Cu2CaSi2 (I4/mmm)
functional: PBEsol
near-Fermi-level density of states (DOS, window half-width ≈ 0.2 eV): 0.300 states/eV per atom
Voigt–Reuss–Hill shear modulus: 59.11 GPa
Hill Young's modulus EH: 148.7 GPa
elastic tensor component C11: 188.4 GPa
elastic tensor component C12: 30.65 GPa
elastic tensor component C13: 75.10 GPa

rock-salt HfN
functional: r2SCAN
near-Fermi-level density of states (DOS, window half-width ≈ 0.2 eV): 0.298 states/eV per atom
average Fermi velocity: 11.13 10⁵ m/s
ħω_p (directional average): 9.318 eV
orientationally averaged ρλ figure of merit: 6.614 10⁻¹⁶ Ω m²
experiment: HfN (Fm-3m): plasma energy 8.09 eV (film, 295 K, Drude-Lorentz fit to published optical spectra)

MoWCSi (Pmm2)
functional: revTPSS
near-Fermi-level density of states (DOS, window half-width ≈ 0.2 eV): 0.464 states/eV per atom
average Fermi velocity: 3.892 10⁵ m/s

C15 Mo2Zr, external pressure of 5 GPa
functional: PBEsol
near-Fermi-level density of states (DOS, window half-width ≈ 0.2 eV): 0.534 states/eV per atom
ħω_p (directional average): 5.238 eV
orientationally averaged ρλ figure of merit: 11.13 10⁻¹⁶ Ω m²